| compound | symmetry | system | measured | method | result |
|---|---|---|---|---|---|
| famatinite (Cu₃SbS₄) | - | shear strain of +2.25% between the [110] and [001] directions | - | DFT (r2SCAN) | N(E) within ~0.2 eV of E_F 0.144 states/eV per atom; E_strained − E_unstrained 1.285 meV atom⁻¹; shear stress τ 0.939 GPa |
| fluorite CdF2 | Fm-3m | at 6 GPa | CdF2 (Fm-3m) at ambient pressure: volume = 13.03 Å³/atom (diffraction) | PET-OMAD-S+D3(BJ) (machine-learned potential) | V/N 12.3 Å^3/atom |
| kotulskite (palladium monotelluride) | - | - | - | SevenNet-0 (machine-learned potential) | shear modulus (VRH average) 6.53 GPa; E_Hill 19.17 GPa; C11 100.4 GPa; C12 93.72 GPa; C13 92.50 GPa; C33 116.4 GPa |
| perovskite barium stannate | - | under 20 GPa pressure | BaSnO3 (Pm-3m) at ambient pressure: longitudinal speed of sound = 6373 m/s, or 6.373 km/s (ceramic, 95% dense, ultrasonic pulse-echo), Debye temperature = 522 K (ceramic, from elastic constants, 95% dense, ultrasonic pulse-echo); BaSnO3 (cubic perovskite, Pm-3m) at ambient pressure: transverse speed of sound = 3.333 km/s | PET-OMAD-S (machine-learned potential) | longitudinal acoustic velocity (polycrystalline average) 7.177 km/s; polycrystalline shear wave velocity 3.990 km/s; Debye temperature (elastic) 567.9 K |